Measurements on ZnS (sphalerite, F-43m) at ambient pressure find a band gap of 3.6 eV (at Γ). Calculations on 15R-ZnS in R3m (at 9 GPa) with mBJ yield a calculated band gap Eg of 4.21 eV.
With DFT-PBEsol, we obtain for Mg2SnSiO6 in R3 (-1.5% uniaxial strain along [0001]) a calculated band gap Eg of 3.48 eV.
Calculations on Na2ZnTaO4 in P-6m2, hexagonal with PW91 yield a calculated band gap Eg of 0.00 eV.
As measured, unstrained InTe (tetragonal TlSe-type, I4/mcm) has a band gap of 0.4 eV (77 K, scanning tunnelling spectroscopy). With PBE0, we obtain for indium monotelluride (InTe) in P-6m2, hexagonal (-0.75% biaxial strain in the (0001) plane) a calculated band gap Eg of 1.62 eV.